Calculated properties

We ran LDA on ordered ZnS0.5Se0.5 (space group P3m1) (remark: doubtful: it includes the strain energy of another functional's geometry) and found that its formation enthalpy is -0.73 eV atom⁻¹. We ran LDA on Be6TeSe5 (space group Cm) and found that its formation enthalpy is -0.72 eV atom⁻¹. We ran PET-MAD-S 1.6 (machine-learned potential) on ThPd (space group Pnma) and found that its formation enthalpy is -0.85 eV atom⁻¹. When Sr2ZrRuO6 (space group I4/m) is calculated with PBEsol, the formation enthalpy is -2.64 eV atom⁻¹. We ran PBEsol on ordered SrZr0.5Ti0.5O3 (space group P4/mmm) and found that its formation enthalpy is -3.27 eV atom⁻¹. When chalcopyrite MgSiP2 is calculated with r2SCAN, the formation enthalpy is -0.53 eV atom⁻¹. When BaSrTiSnO6 (space group Pmmm) is calculated with PBE, the formation enthalpy is -2.62 eV atom⁻¹. We ran rev-vdW-DF2 on a sheet of PbCdBr4 (space group P2/m) (1 layer) and found that its formation enthalpy is -1.04 eV atom⁻¹. We ran PBEsol on ordered In0.2Ga0.2Al0.6As (space group Imm2) and found that its formation enthalpy is -0.35 eV atom⁻¹. When a sheet of ordered GaSe0.5S0.5 (space group P-3m1) (layer number N = 1) is calculated with LDA, the formation enthalpy is -0.60 eV atom⁻¹. We ran rev-vdW-DF2 on ordered W0.5Mo0.5S1.5Te0.5 (space group Pm) and found that its formation enthalpy is -0.76 eV atom⁻¹. We ran PBE+D3 on BaAg2S2 (space group P-3m1) and found that its formation enthalpy is -1.04 eV atom⁻¹. We ran PET-OMat-S (machine-learned potential) on TiNbRu4Al2 (space group R-3m) and found that its formation enthalpy is -0.69 eV atom⁻¹. We ran TPSS on Sc4InN5 (space group R-3m) (remark: doubtful: it includes the strain energy of another functional's geometry) and found that its formation enthalpy is -1.55 eV atom⁻¹. When ScTaPb2Ge2 (space group C2) is calculated with r2SCAN (remark: doubtful: it includes the strain energy of another functional's geometry), the formation enthalpy is 0.01 eV atom⁻¹. We ran PBEsol on HfZrNiP (space group P21/m) (remark: doubtful: it includes the strain energy of another functional's geometry) and found that its formation enthalpy is -1.07 eV atom⁻¹. When LiSc2Pt (space group Fm-3m) is calculated with r2SCAN, the formation enthalpy is -0.81 eV atom⁻¹. We ran PET-OMat-S (machine-learned potential) on ordered Si0.5Sn0.125Ge0.375 (space group P-43m) and found that its formation enthalpy is 0.08 eV atom⁻¹. When TiSn3S4Te4 (space group C2/m) is calculated with PBEsol, the formation enthalpy is -0.43 eV atom⁻¹. We ran r2SCAN on ScInGe2O7 (space group C2) (remark: doubtful: it includes the strain energy of another functional's geometry) and found that its formation enthalpy is -2.31 eV atom⁻¹. When a sheet of AgGaBr4 (space group C2/m) (1 layer) is calculated with LDA (remark: doubtful: it includes the strain energy of another functional's geometry), the formation enthalpy is -0.81 eV atom⁻¹. We ran SevenNet-l3i5 (machine-learned potential) on ordered Mg0.5Zn0.5GeO3 (space group C2/c) and found that its formation enthalpy is -1.85 eV atom⁻¹. When In3NAs2 (space group P3m1) is calculated with PET-OMat-S (machine-learned potential), the formation enthalpy is 0.05 eV atom⁻¹. We ran SevenNet-0 (machine-learned potential) on PdAu2 (space group I4/mmm) and found that its formation enthalpy is -0.07 eV atom⁻¹. We ran PBEsol on Hf2TaGe4Si2 (space group C222) and found that its formation enthalpy is -0.51 eV atom⁻¹. When Mg2La12InPb (space group P1) is calculated with PW91, the formation enthalpy is -0.15 eV atom⁻¹. When Cr3Fe2 (space group C2/m) is calculated with PET-OMat-S (machine-learned potential), the formation enthalpy is 0.10 eV atom⁻¹. We ran PBEsol on Cs3AuGe4 (space group Pmmn) and found that its formation enthalpy is -0.30 eV atom⁻¹. When ordered CdTe0.125Se0.875 (space group P3m1) is calculated with PBEsol, the formation enthalpy is -0.53 eV atom⁻¹. We ran r2SCAN on MgZnInAl3O8 (space group Cm) (remark: doubtful: it includes the strain energy of another functional's geometry) and found that its formation enthalpy is -2.69 eV atom⁻¹. We ran r²SCAN+D3(BJ) on AsP (space group C2) (remark: doubtful: it includes the strain energy of another functional's geometry) and found that its formation enthalpy is 0.05 eV atom⁻¹. We ran PET-OMat-S (machine-learned potential) on D0a NbNi3 and found that its formation enthalpy is -0.29 eV atom⁻¹. Experiment gives it a formation enthalpy of -130 kJ/mol (give or take 0.049, by calorimetry).